First-principles data

hexagonal diamond Sn (P63/mmc) was studied in GGA-PBEsol, where its shear modulus (Hill average) equals 23.22 GPa, its Young's modulus (Hill average) equals 59.06 GPa, its elastic constant C11 equals 77.15 GPa, its elastic constant C12 equals 30.02 GPa, its elastic constant C13 equals 20.73 GPa and its elastic constant C33 equals 90.34 GPa. In experiments on Sn (I41/amd), the Young's modulus is 50 GPa. In experiments on Sn (β (tetragonal), I41/amd), the shear modulus is 20.6 GPa.
Within RPBE, rhombohedral Cd2GeO6Si (R3) (remark: doubtful) is found to have a hole mass (harmonic mean over directions) of 2.201 m_e.
Within RPBE, Cd4SSe3 (Cm) (+2% uniaxial strain along [010]) is found to have a volume of 29.7 Å³/atom.
B1 aluminium nitride (at 6 GPa) was studied in PW91, where its mean electron effective mass equals 0.39 m_e.